Computed values

Ba₂NaH₅ (Cccm) by r²SCAN -> density 3.76 g/cm³, energy above competing phases 8 meV/atom, cohesive energy 2.65 eV/atom
Al₃TlP₂S₂ (P3m1) by rev-vdW-DF2 -> net magnetic moment 0.00 μB/atom
Rh₂CsAsP (I4mm) by PBE -> density 6.25 g/cm³, energy above competing phases -7 meV/atom, cohesive energy 4.43 eV/atom, states at Fermi level 0.31 per eV per atom
AuIr₅Rh₄ (P4mm) by PBEsol -> volume 14.1 Å³/atom
AlSrK₃O₄ (C2) by PBE -> formation energy -1.98 eV/atom
ScNbO4 (I-4) by r2SCAN, of the electrons alone, at long wavelengths -> refractive index 2.269, birefringence 0.137
AlCsSiO₄ (F-43m) by r²SCAN -> electronic permittivity by r2SCAN 2.48
TlSbO3 (P-31c) by r2SCAN+rVV10 -> volume 17.2 Å³/atom; vs measured: TlSbO3 (P6322): volume 17.40 Å³/atom (diffraction)
Ga₈Mg₇Y₆O₂₈ (P-1) by r²SCAN -> volume 12.0 Å³/atom
GaAs incorporating 20% GaP and 10^19.2 magnesium atoms per cm³, grown at 1000 °C with anion share 0.8 under a hydrogen pressure of 10^−1.5 bar and subsequently heat-treated at 375 °C by VASP (PBEsol with hybrid band edges) -> supersaturation 0.0247 eV
MgLiNaS₂ (P3m1) by r2SCAN+U ΔSCF, scaled to measurement -> energy of Eu²⁺'s lowest 4f-5d absorption 2.52 eV, energy of Eu²⁺'s 5d-4f emission 2.32 eV
Sc₂CBr₂ (R-3m) by optB86b-vdW -> volume 19.8 Å³/atom
NbN/HfO₂ (1.8 nm)/SiO₂ (1 nm) gate stack with 1 Sr in the cap plane, 3 N in the oxygen plane and 2 vacancies in the second plane by PBEsol rigid separation -> work of separation 5.94 J/m²
Cs3Sr2Al10Ge2 (I4/mmm), (001) surface, another cut by r2SCAN+rVV10 -> work function 1.94 eV
NV⁻ centre (side: Sn, back: 2 × Sn) in (+2, +2, −1)%-strained 3C-SiC by PBE spin-spin tensor -> zero-field splitting D 1426 MHz
alpha-ZnP₂O₆ by r2SCAN+U, scaled to measurement -> energy of Mn²⁺'s emission from r2SCAN+U 1.96 eV